Calculated properties

NiAl₂ intermetallic in No. 71, (001) slab, 16.0 Å slab / DFT-PBE / work function Φ 4.11 eV
SbTaS₄, 2D form / DFT-PBEsol / work function Φ 5.54 eV
Co2NiGe in Fm-3m, (110) surface, 4.0 Å film / DFT-PBEsol / work function Φ 4.79 eV
TiAl₄ intermetallic in No. 12, (100) slab, 3.6 Å slab / r2SCAN+rVV10 / work function Φ 4.54 eV
(112̄0) dicalcium nitride surface in No. 166, 3.6 Å slab / DFT-PBE (remark: doubtful) / work function Φ 0.88 eV; vs measured: Ca2N (R-3m): work function = 2.6 eV (photoemission)
Mo₂Cr intermetallic in No. 139, (110) slab, 6.5 Å slab / DFT-PBE (remark: doubtful) / work function Φ 4.66 eV
(010) MnP-type platinum monogermanide surface, 5.6 Å slab / DFT-PBEsol / work function Φ 4.78 eV
copper(II) selenide in No. 129, 2D form, layer count 3 / rev-vdW-DF2 / work function Φ 5.75 eV